We ran PBEsol on a (100)-oriented surface of tetragonal praseodymium tetraboride (PrB4) (P4/mbm) (7.1-Å-thick slab) and found that its γ_surf is 2.6 J m-2.
When a (001)-oriented surface of orthorhombic FeCoNi (Pnma) (7.4-Å-thick slab) is calculated with PBEsol, the density of states within about 0.2 eV of the Fermi energy is 0.953 states/eV per atom, the spin polarization near EF is -65.88 % and the maximum spin magnetic moment on a single atom is 2.930 Bohr magnetons.
When hexagonal GdPdCd (P-62m) is calculated with PBEsol, the ρ_calc is 9.776 g/cc, the average distance from each atom to its closest neighbor is 2.854 Å, the cell parameter a is 7.511 Å, the unit-cell edge length c is 3.922 Å and the average distance between Cd and its 4 nearest neighbours is 2.793 Å. Experimentally, it has a = 7.582, c = 3.918 Å (X-ray diffraction).
When a neutral H interstitial in MgZrGe2O7 (C2) (33-atom cell) is calculated with PBEsol, the net magnetic moment of the simulation cell (spin only) is 1 Bohr magnetons.
We ran r²SCANh+SOC on AgInTe2 (P-4m2) and found that its calculated largest eigenvalue gap in the neighborhood of the Fermi level is 0.567 eV and its calculated HOMO-LUMO gap is 0.567 eV. In the lab, AgInTe2 (I-42d) shows a band gap of 0.96 eV.
When cubic SrPbAl2O6 (Fm-3m) is calculated with RPA@r²SCAN (remark: doubtful: the cell and its end members may not have kept one structure), the E_mix (ref. SrAlO3 and PbAlO3, both Pm-3m) is -11.44 meV per atom.
When the (11-20) surface of InAl3BAs5 (R3m) (7.9 Å film) is calculated with PET-OMAD-S (machine-learned potential), the γ_surf is 0.5 J m-2.
When hexagonal MoRu4Co (P-6m2) is calculated with r2SCAN, the average volume per atom is 13 A^3/atom.
When N_O (next to 2 Ca and 3 In) in orthorhombic calcium indium oxide (CaIn2O4) (Cmcm) (1 in every 16 substituted) is calculated with r²SCAN+D3(BJ)-ATM, the calculated largest eigenvalue gap in the neighborhood of the Fermi level is 1.010 eV and the calculated HOMO-LUMO gap is 1.010 eV. When undoped CaIn2O4 (Pnma) is measured, the band gap is 3.2 eV (powder, approximate, RuO2-loaded photocatalyst).
We ran LDA on Y substituting for Nb in rhombohedral KNbO3 (R3m) (1 in 7) and found that its net magnetic moment of the simulation cell (spin only) is 1.999 Bohr magnetons and its maximum spin magnetic moment on a single atom is 0.204 Bohr magnetons.
We ran LDA on a 2D sheet of trigonal Hf3S5Te (P31m) (1 layer thick) and found that its valence band maximum below the vacuum level is 6.0 eV.
We ran HSE06 on Va_Ga^× (5-fold site) in tetragonal Y2AgCu4Ga3 (P-4m2) (30 atoms per supercell) and found that its density of states within about 0.4 eV of the Fermi energy is 0.431 states/eV per atom.
When monoclinic SrLaF5 (C2/c) is calculated with HSE06, the calculated bandgap is 9.1 eV.
When Li_Si in AlB2-type yttrium disilicide (doped with 12.5% lithium) is calculated with r2SCAN, the density of states within about 0.4 eV of the Fermi energy is 0.347 states/eV per atom.
When Fe2Co2Ni (I4mm) is calculated with PBEsol, the shear sound speed (polycrystalline) is 3.108 km s⁻¹ and the θD from elastic constants is 470.2 K.
We ran PBEsol on O_i^× in trigonal CuAl5 (P-3m1) (24-site supercell, μ_Cu at the Cu-rich limit) and found that its E_form is -3.6 eV.
We ran r2SCAN on Au_Si in D03 trimanganese silicide (1 in every 8 substituted) (remark: doubtful: the cells may be in different spin or electronic states, so their differences needn't come from the stated change) and found that its density of states within about 0.4 eV of the Fermi energy is 0.770 states/eV per atom, its spin polarization near EF is -40.02 %, its net magnetic moment of the simulation cell (spin only) is 27.12 Bohr magnetons and its maximum spin magnetic moment on a single atom is 3.382 Bohr magnetons.
When cubic Cs2KNiF6 (Fm-3m) is calculated with WC, the density of states within about 0.2 eV of the Fermi energy is 0.536 states/eV per atom, the spin polarization near EF is 99.91 % and the maximum spin magnetic moment on a single atom is 0.811 Bohr magnetons.
When CsHgTlCl6 (P312) is calculated with r2SCAN, the E_form is -1.2 eV/atom.
We ran r2SCAN on triclinic Be4Si4SbNAs6 (P1) and found that its E_form is -0.2 eV/atom.
When the (101) surface of RbCaCl3 (P4/mbm) (4.4 Å film) is calculated with LDA, the E_vac − E_CBM is 1.9 eV.
When a (110)-oriented surface of tetragonal Y4ScAg5 (P4/mmm) (7.4-Å-thick slab) is calculated with HSE03, the density of states within about 0.2 eV of the Fermi energy is 0.790 states/eV per atom.
We ran PBEsol on BaLaAl2Ge2 (P-3m1) and found that its density of states within about 0.2 eV of the Fermi energy is 0.445 states/eV per atom, its G_Hill is 45.66 GPa, its aggregate Young's modulus Y (VRH) is 109.6 GPa, its elastic modulus C11 is 136.8 GPa, its elastic modulus C12 is 36.96 GPa and its elastic modulus C13 is 32.95 GPa.
When monoclinic ordered In0.6Ga0.4As0.5P0.3Sb0.2 (Cm) is calculated with HSE06, the calculated bandgap is 0.0 eV.
We ran r2SCAN on a (001)-oriented surface of monoclinic Ru2Si (C2/m) (16.2-Å-thick slab) and found that its average distance from each atom to its closest neighbor is 2.385 Å, its slab thickness d between the centres of the outermost atoms is 14.42 Å and its shortest interatomic distance is 2.293 Å.
We ran PBEsol on monoclinic ordered CdSiAs0.5P1.5 (C2) (remark: doubtful) and found that its ⟨ε∞⟩ is 11.64 and its zero-frequency electronic refractive index (directional average) is 3.412.
When tetragonal MnCo5 (P4/mmm) is calculated with PBEsol (remark: doubtful), the density of states within about 0.2 eV of the Fermi energy is 1.420 states/eV per atom, the spin polarization near EF is -31.17 %, the G_Hill is 130.7 GPa, the aggregate Young's modulus Y (VRH) is 331.7 GPa, the elastic modulus C11 is 459.4 GPa and the elastic modulus C12 is 72.86 GPa.
We ran HSE06 on a (100)-oriented surface of orthorhombic BaAuSn (Imm2) (4.9-Å-thick slab) and found that its calculated minimum vertical band gap is 0.466 eV.
We ran HSE06 on Va_Li^× in rhombohedral ordered Cs1.5Li1.5As (R-3m) (32 atoms per supercell) (remark: doubtful) and found that its calculated largest eigenvalue gap in the neighborhood of the Fermi level is 0.646 eV and its calculated HOMO-LUMO gap is 0.646 eV.
When a neutral Sb vacancy (site 2 of 3) in InSb3S2Te4 (P1) (30-atom cell, from the pure elements) is calculated with optB86b-vdW (remark: doubtful: it includes the strain energy of another functional's geometry), the E_form is 1.8 eV.
We ran vdW-DF-cx on orthorhombic strontium zincate (SrZnO2) (Pnma) and found that its calculated bandgap is 2.3 eV. In experiments on SrZnO2 (Pnma), the band gap is 3.95 eV (nanostructure, optical absorption edge).
When a (110)-oriented surface of tetragonal ordered Zr0.5Ti0.5O2 (I4_1md) (4.7-Å-thick slab) is calculated with PBEsol, the γ_surf is 0.9 J m-2.